VGa₂Al (I4̄m2) | r2SCAN | electronic DOS at the Fermi energy: 0.15 per eV per atom
CaPdScO₄ (C2/c) | r2SCAN shifted to the HSE06 gap | theoretical offset of the absorption onset above the band gap: 0.25 eV | direct absorption edge (α = 10 μm⁻¹): 2.30 eV | α at 589 nm (direct transitions only): 0.00 per μm | ideal solar cell efficiency for a 0.5 μm thick absorber with direct absorption only: 13.9 %
TiVIr₂ (Amm2) | r2SCAN | absolute value of the spin moment μ_S at the Ti site (SOC included): 0.24 μ_B | absolute value of the spin moment μ_S at the V site (SOC included): 1.07 μ_B
Ca8MgGa2 (Immm) | r2SCAN | magnetic moment: 0.05 μB/atom
NiP₃O₉ (P2₁2₁2₁) | r2SCAN+U | energy above the convex hull: 68 meV atom⁻¹ | mass density: 3.38 g/cc
BaSrBiInO₆ (P4₂/nnm) | r2SCAN with spin–orbit coupling | spin splitting ΔE_VB: 0.00 meV | spin-splitting parameter α of the valence band: 0.00 eV Å | conduction-band spin splitting: 0.00 meV | spin-splitting parameter α of the conduction band: 0.00 eV Å
Ni₂CoGe (I4/mmm) | r2SCAN | average volume per atom: 11.2 Å^3/atom
CsGa7 (R-3m) | r2SCAN | interband ε_2 at 0.5 eV: 6.9 | interband ε_2 at 0.75 eV: 8.1 | interband ε_2 at 1 eV: 24 | interband ε_2 at 1.25 eV: 28 | interband ε_2 at 1.5 eV: 40 | interband ε_2 at 2 eV: 32
RbGdZnTe3 (Cmcm) | r2SCAN+rVV10 shifted to the HSE06 gap | index of refraction along a at a wavelength of 589 nm: 3.01 | refractive index n_b at 589 nm: 2.69 | refractive index along the c axis at 589 nm: 2.95
La2Ir3Sn (R-3m) | r2SCAN | hyperbolic bandwidth: 0.00 eV | average interband ε₂ between 800 and 2500 nm: 40
Zr₂Ti₅Co₂Zn (P4/mbm) | r2SCAN | mean Bader basin volume V_Bader of Zr: 19.5 Å³ | mean Bader basin volume V_Bader of Ti: 12.9 Å³ | mean Bader basin volume V_Bader of Co: 20.4 Å³ | mean Bader basin volume V_Bader of Zn: 22.0 Å³
Y₃Ni₂Sn₄ (C2/m) | r2SCAN | Sn 5p orbital occupancy per atom: 3.0 | mean energy of the filled tin 5p states measured from the Fermi level: -2.79 eV
K₃WN₃ (Cmcm) | r2SCAN | average volume per atom: 19.9 Å^3/atom
Ce₃Sn₇ (Cmmm) | r2SCAN | Sn 5p orbital occupancy per atom: 2.5 | mean energy of the filled tin 5p states measured from the Fermi level: -2.47 eV
U₃Co₇B₂ (P6₃/mmc) | r2SCAN | average volume per atom: 12.3 Å^3/atom [experiment: volume = 12.48 Å³/atom (diffraction)]
La₂Pt₄SnSi₃ (P4̄m2), Mössbauer signal from 119Sn nuclei | r2SCAN | isomer shift (IS) at the Sn site relative to CaSnO₃ or SnO₂: 1.57 mm/s | Sn quadrupole splitting: 1.15 mm/s | main component V_zz of the EFG tensor at Sn: -13.9 ×10²¹ V/m² | η of the EFG at Sn: 0.00
PrErS₃ (P2₁/m) | r2SCAN | electron band mass: 0.46 mₑ
Ba₄AuI₂Br (P2/m) | r2SCAN+rVV10 | Ba 5p orbital occupancy per atom: 6.0 | mean energy of the filled barium 5p states measured from the Fermi level: -14.88 eV | Au 5d orbital occupancy per atom: 9.8 | mean energy of the filled gold 5d states measured from the Fermi level: -4.69 eV | I 5p orbital occupancy per atom: 5.7 | mean energy of the filled iodine 5p states measured from the Fermi level: -5.40 eV
MoNiAu₂ (P4mm) | r2SCAN | Mo–Ni nearest-neighbor distance: 2.56 Å | Ni–Au nearest-neighbor distance: 2.71 Å | distance between nearest gold atoms: 2.77 Å
TiMnRhIr (F4̄3m) | r2SCAN | Fermi-level DOS including spin-orbit effects: 0.19 per eV per atom | E_coh with spin-orbit coupling: 5.65 eV atom⁻¹
PdTi₅S₁₀ (P1̄) | r2SCAN | K_0: 57 GPa
AgZr₃S₆ (R3̄) | r2SCAN | worst-axis ρ_0λ: 152 ×10⁻¹⁶ Ω m²
TlPdH₂F₈ (P1̄) | HSE06 | largest absolute integrated magnetization in any Pd atomic sphere: 0.61 μ_B
ZrTi₂In (P4/mmm) | r2SCAN | magnetic moment: 0.00 μB/atom